With r2SCAN+rVV10, we obtain for MgNi₃ intermetallic in Pm-3m, no. 221 a G of 74 GPa and a Young's modulus of elasticity of 191 GPa.

With r2SCAN, we obtain for the copper phosphide Cu₂P₇ in C2/m, no. 12 a net magnetic moment μ of 0.0 μB per atom.

Calculations on zinc blende BeTe with r2SCAN, without spin-orbit coupling, over all directions yield a conduction-band effective mass of 0.38 m_e.

Calculations on Ti6GaC in R-3 with PBEsol yield a bulk elastic modulus of 128 GPa.

With r2SCAN, we obtain for the (011) surface of zinc molybdenum oxide ZnMo₂O₄ in Ima2, no. 46 a surface formation energy of 2.0 J m⁻².

With r2SCAN, we obtain for 1T-ZrS2 in P-3m1 a formation energy of -1.8 eV/atom. Experimentally, ZrS2 (P-3m1) has a formation enthalpy of -138 kcal/mol, or -1.99 eV/atom (298 K).

Calculations on the calcium lead titanium oxide CaPbTi₂O₆ in Amm2, no. 38 with G0W0 from r2SCAN (with r2SCAN's spin-orbit coupling added) yield a calculated E_g^dir (G0W0+SOC) of 4.29 eV and a calculated energy of the minimum direct gap above E_g in G₀W₀ with SO coupling of 0.01 eV.

With r2SCAN, we obtain for rock salt CaTe an atomic volume of 32 Å^3/atom. In the lab, it shows a volume of 31.93 Å³/atom (diffraction).

Calculations on the molybdenum phosphide MoP in P-6m2, no. 187 with r2SCAN+rVV10 yield a ρ of 7.35 g cm⁻³, a cohesion energy of 5.50 eV/atom and a DOS(E_F) of 0.364 per eV per atom. When it is measured, the density is 7.34 g/cm³ (hexagonal, 298 K).

With r2SCAN+U, we obtain for Sr₁₆YCo₇Nb₈O₄₈ in Fm-3m, no. 225 a G of 110 GPa and a Young's modulus of elasticity of 274 GPa.

With r2SCAN, we obtain for the magnesium ruthenium oxide Mg₃Ru₂O₇ in Cmc2₁, no. 36 a largest atom-resolved magnetic moment of 1.09 μB, a μ_0M of 0.00 T and a ferromagnetic stabilization energy relative to the lowest competing magnetic order of -2 meV per magnetic atom.

With the study of adsorption in HSE06 (starting from r2SCAN+rVV10's structures), we obtain for the (010) Ag₂HgSiTeSe₃ surface in Cm, no. 8 an oxygen adsorption energy calculated with the HSE06 hybrid functional of 0.52 eV, a sulfur adsorption energy calculated with the HSE06 hybrid functional of 0.62 eV and a difference in adsorption energies (O minus S) at the HSE06 level of -0.10 eV.

Calculations on the zirconium tantalum carbide ZrTa₂C₃ in P-3m1, no. 164 with r2SCAN yield a formation energy of -0.8 eV/atom.

Calculations on the (11-3) surface of La5Al2 in C2/c with r2SCAN yield a surface formation energy of 0.9 J m⁻².

With HSEsol, we obtain for Cu₈In₄Al₄Te₁₅S in P1, no. 1 an atomic volume of 27 Å^3/atom.

Calculations on the titanium tantalum aluminum carbide Ti₂TaAlC₂ in P6₃/mmc, no. 194 with r2SCAN yield a bulk elastic modulus of 181 GPa.

With the study of a defect in DD-RSH-CAM (with r2SCAN's lattice and size correction), we obtain for a C-for-S substitution in Ge₄Se₃S in Pmn2₁, no. 31 a DD-RSH-CAM acceptor ionisation energy of the defect, measured from the valence band edge of 0.08 eV and a distance of the deepest charge transition level from the closer band edge, calculated with DD-RSH-CAM of 0.08 eV.

With r2SCAN, we obtain for the (10-10) surface of gold gallium oxide AuGaO₂ in P6₃/mmc, no. 194 a r2SCAN E_ads(NH₃, molecular) of -1.11 eV.

Calculations on the manganese palladium telluride MnPdTe₄ in C2/m, no. 12 with r2SCAN+rVV10 yield an atomic volume of 25 Å^3/atom.

Calculations on BaSrSiS4 in P21/m with HSE06 yield a formation energy of -1.8 eV/atom.

Calculations on the silver manganese gallium oxide Ag₈MnGa₇O₁₆ in C2/m, no. 12 with r2SCAN (remark: the magnetic order is undecided) yield a net magnetic moment μ of 0.1 μB per atom.

Calculations on Sc₅SiSe₄ in I4/m, no. 87 with r2SCAN yield an atomic volume of 20 Å^3/atom.

With r2SCAN, we obtain for the (011) surface of zirconium copper nitride Zr₃CuN in Cmcm, no. 63 a surface formation energy of 1.9 J m⁻².

With HSE06, we obtain for MgGeTeO₆ in R3, no. 146 a net magnetic moment μ of 0.0 μB per atom.